With evGW@r²SCAN, we obtain for cubic Cs2LiAlCl6 (space group Fm-3m) a theoretical smallest valence-to-conduction band gap at the same k-point of 7.458 eV.
With TASK, we obtain for trigonal CsNaCd2As2 (space group P-3m1) a harmonic mean of the directional hole effective masses of 0.156 m0.
With r²SCAN+rVV10, we obtain for 1T-HfSe2 (space group P-3m1) an average volume per atom of 25.2 Å^3/atom.
With DFT-PBEsol, we obtain for SrAu2Al2 (space group I4/mmm) a phonon-induced electrical resistivity parallel to the basal plane at 300 K of 13.36 micro-ohm cm, a c-axis resistivity due to electron-phonon scattering at 300 K of 25.98 micro-ohm cm, a total EPC strength λ of 0.526 and a mean free path le of conduction electrons at 300 K of 7.706 nm.
With DFT-HSE06, we obtain for cubic ZrAuCuSn (space group F-43m) a theoretical VBM–CBM gap of 0.00 eV.
Calculations on rhombohedral SrAg2PbCl6 (space group R-3) with DFT-HSE06 yield a theoretical VBM–CBM gap of 4.57 eV.
Calculations on rhombohedral Lu2Ru3Pt (space group R-3m) with DFT-PBEsol yield a ΔEf of -0.53 eV atom⁻¹.
With DFT-r2SCAN, we obtain for tetragonal Rh2PdZn3 (space group P4/mmm) (pressure: 12 GPa) an average volume per atom of 12.7 Å^3/atom.
Calculations on monoclinic MnFePt2Ni8 (space group C2/m) with PBEsol+DMFT yield a largest local d moment surviving at long times in the paramagnet of 3.707 μ_B and a maximum instantaneous local moment of a d shell of 3.843 μ_B.
With PET-OMat-S (machine-learned potential), we obtain for tetragonal YSi2 (+1.5% isotropic strain within the (110) plane) an average volume per atom of 19.7 Å^3/atom. When unstrained YSi2 (P6/mmm) is measured, the volume is 17.71 Å³/atom (diffraction).
With DFT-PBEsol, we obtain for monoclinic Cs3KLi2P2 (space group Pm) (+3.38% shear, axes [001] and [010]) (remark: doubtful) an average high-frequency dielectric constant of 6.476 and an orientationally averaged refractive index in the long-wavelength limit of 2.545.
Calculations on monoclinic Sr5CaAg4Li2 (space group C2/m) with PET-OMat-S (machine-learned potential) (remark: without LO-TO splitting) yield a highest phonon wavenumber at q = 0 (without LO–TO splitting) of 259 cm-1.